With rev-vdW-DF2, we obtain for ZrO2I2 (P-1) (remark: doubtful: it relaxed to a cell whose proportions differ from the given one's by over 8%) a formation enthalpy of -1.59 eV/atom.

With r2SCAN+D3(BJ)-ATM, we obtain for the point defect Ge_P (3-fold site) in Ca3Cu2Zn2P4 (P-3m1) (1 in 12) (remark: doubtful) a net magnetic moment of the simulation cell (spin only) of 0.241 μ_B and a maximum site-projected spin moment of 0.024 μ_B.

Calculations on Cd substituting for Pd (13-fold site) in Pd6Al5 (C2/m) (1 in 18) with DFT-r2SCAN (remark: doubtful: a label or description may not fit the structure that was computed) yield an a-axis lattice constant of 7.370 angstrom, a b of 12.84 angstrom, a unit-cell edge length c of 4.297 angstrom, an average bond length at the dopant site (13 nearest neighbors) of 2.886 angstrom and a volume change per atom of 1.431 %.

With TPSS, we obtain for Al3PAs2 (Cmc21) (remark: doubtful: it includes the strain energy of another functional's geometry) a formation enthalpy of -0.54 eV/atom.

Calculations on the (110) surface of In2MnZr2Se6 (C2/m) (10.9 Å film) with DFT-PBEsol yield a maximum site-projected spin moment of 4.165 μ_B.

With DFT-PBEsol, we obtain for Fe2Rh3Cu (P-3m1) a magnetization M of 1.39 μB per atom.

With DFT-r2SCAN, we obtain for Li2HCl (11-20) (R-3m) (15.0 Å film) a surface energy γ of 0.30 J/m².

Calculations on the point defect La_Sr in SrPt2Zn3 (P6/mmm) (1 in 6) with TM yield an electronic DOS in a window of about ±0.4 eV centered on the Fermi energy of 0.399 states/eV per atom.

Calculations on the neutral point defect V_Mg (site 1 of 2) in Mg3Ga (Pmmn) (32-atom cell, Ga-rich) with DFT (LDA) (remark: doubtful: it includes the strain energy of another functional's geometry) yield an energy of formation of -0.08 eV.

Calculations on Ag2Cd4InGaSe8 (Amm2) with AM05 (remark: doubtful: it includes the strain energy of another functional's geometry) yield a formation enthalpy of -0.47 eV/atom.

Calculations on the (110) surface of IrPdCuGa (F-43m) (4.2 Å film) with r2SCAN+SOC yield a work function φ of 4.92 eV.

With DFT-HSE06, we obtain for SrAg2S2 (Fddd) a calculated largest spacing between adjacent energy levels near the Fermi level of 3.055 eV and a calculated highest occupied to lowest unoccupied eigenvalue gap of 3.055 eV.

Calculations on WNi8 (I4/mmm) with DFT-PBEsol yield a formation enthalpy of -0.08 eV/atom.

With DFT-HSE06, we obtain for the neutral point defect Ga_i in Sc2GaAl5N8 (Cm) (32-atom cell, from the pure elements) (remark: doubtful: it includes the strain energy of another functional's geometry) an energy of formation of 8.44 eV.

Calculations on Pd4AuIn (100) (C2/m) (16.8 Å film) with vdW-DF-C09 (remark: doubtful: it includes the strain energy of another functional's geometry) yield a surface energy γ of 2.00 J/m².

With DFT-HSE06, we obtain for Ge5Si (110) (C2/m) (7.6 Å film, hydrogen-capped) a calculated E_g of 2.40 eV.

With MACE-MPA-0+D3(BJ) (machine-learned potential), we obtain for CrTe2I (C2/m) (remark: doubtful: it relaxed to a cell whose proportions differ from the given one's by over 8%) a volume per atom of 29.7 A^3/atom.

With optPBE-vdW, we obtain for V4CoRh5Pt2 (C2/m) an electronic DOS in a window of about ±0.4 eV centered on the Fermi energy of 1.060 states/eV per atom and a formation energy referenced to the Cmmm phases of V2Rh3Pt and V2Co3Pt of 4.740 meV/atom.

With r2SCAN+SOC, we obtain for Ag2GeTe3 (110) (Cmc21) (6.6 Å film) (remark: doubtful: it includes the strain energy of another functional's geometry) a surface energy γ of 0.22 J/m².

Calculations on the neutral point defect K_i in K2CuBr3 (Pnma) (48-atom cell, from the pure elements) with SevenNet-0 (machine-learned potential) yield an energy of formation of -0.59 eV.

With v2-sregTM, we obtain for Au5Ag4In3 (Cm) (remark: doubtful) an electronic DOS in a window of about ±0.4 eV centered on the Fermi energy of 0.265 states/eV per atom.

Calculations on a (10-10) surface slab of Mn3Sn (about 9 Å thick, with Ge for the outermost Sn) with HSEsol (remark: doubtful: the result may owe much to the strain of another method's geometry) yield a work function φ of 4.29 eV.

With DFT-HSE06, we obtain for Li2O (Pnma) a calculated largest spacing between adjacent energy levels near the Fermi level of 7.512 eV and a calculated highest occupied to lowest unoccupied eigenvalue gap of 7.512 eV. In experiments on Li2O (Fm-3m), the band gap is 8.0 eV.

With DFT-r2SCAN, we obtain for SrCa3Au8Al4 (Imm2) a volume per atom of 21.7 A^3/atom.